Computed values

PBEsol run on LaCo4B4 (P42/n), (001) surface, 7.5 Å film finished: surface energy γ = 2.6 J/m²
r²SCAN run on tetragonal Ti₅GaSb₂ (I4/mcm), (101) facet, 11.5 Å film finished: average nearest-neighbor distance ⟨dNN⟩ = 2.694 angstrom, slab thickness between the outermost nuclei = 10.34 angstrom, shortest interatomic distance = 2.608 angstrom
BLYP run on cubic NbIr₃ (Pm3̄m) finished: density of states within about 0.2 eV of the Fermi energy = 0.405 states/eV per atom, average vF = 6.254 10⁵ m/s
PBEsol run on trigonal MgLaPd₂Ge₂ (P3̄m1), (101̄0) facet, 7.5 Å film finished: surface energy γ = 1.5 J/m²
AM05 run on trigonal Nb₂C (P3̄m1), germanium dopant on a carbon site (GeC), 1 in 9 (remark: doubtful: it includes the strain energy of another functional's geometry) finished: substitution energy = 3.8 eV
r²SCAN run on orthorhombic BaSi₂, fluorine dopant on a silicon site (FSi) (site 1 of 3), 3.12% F finished: unit-cell edge length a = 8.892 angstrom, lattice parameter b = 6.784 angstrom, c lattice constant = 11.69 angstrom, ⟨dNN⟩ (dopant site, 3-fold coordination) = 2.591 angstrom, relative variation of the volume per atom = -0.505 %
r²SCAN run on Fe₂Co₃, (0001)-cut slab, about 10 Å thick ({111} on the underlying cubic axes), with Ru for the outermost Fe finished: magnetization M = 1.1 μB/atom
optB88-vdW run on hexagonal HfRh₆Ge₃P (P6̄m2), tin dopant on a germanium site (SnGe), 1 in 9 (remark: doubtful: it includes the strain energy of another functional's geometry) finished: substitution energy = 0.9 eV
r²SCAN run on orthorhombic YTiNO₂ (I2₁2₁2₁), neutral titanium monovacancy (VTi), 40-atom cell, from the pure elements finished: E_f = 8.5 eV
r²SCAN+rVV10 run on α-cristobalite SiO2 (P41212), (001) surface, 5.3 Å film finished: calculated smallest valence-to-conduction band gap at the same k-point = 4.101 eV; vs observed: bulk SiO2 (P42/mnm): optical gap = 8.75 eV (single crystal, 290 K, optical absorption threshold)
r²SCAN run on orthorhombic AuAg₄Al (Cmmm), (010) facet, 12.5 Å film finished: average nearest-neighbor distance ⟨dNN⟩ = 2.814 angstrom, slab thickness between the outermost nuclei = 10.47 angstrom, shortest interatomic distance = 2.804 angstrom
HSE06 run on monoclinic ordered AlP₀.₆As₀.₄ (Cm), (010) facet, 5.9 Å film finished: surface energy γ = 1.0 J/m²
DD-RSH-CAM run on orthorhombic TlCdZrF₇ (Cmcm) finished: calculated widest band gap in the vicinity of the Fermi level = 8.470 eV, calculated HOMO-LUMO gap = 8.470 eV
HSEsol run on tetragonal CaFAt (P4/nmm), two-dimensional crystal, 3 layers finished: E_vac − E_VBM = 6.3 eV
HSE06 run on orthorhombic K₂Ni₃S₄ (Fddd), (010) facet, 9.9 Å film finished: calculated band gap = 0.0 eV
HSE06 run on monoclinic Ba₃Au₄Cu₂ (C2/m), (010) facet, 9.2 Å film finished: density of states within about 0.2 eV of the Fermi energy = 0.286 states/eV per atom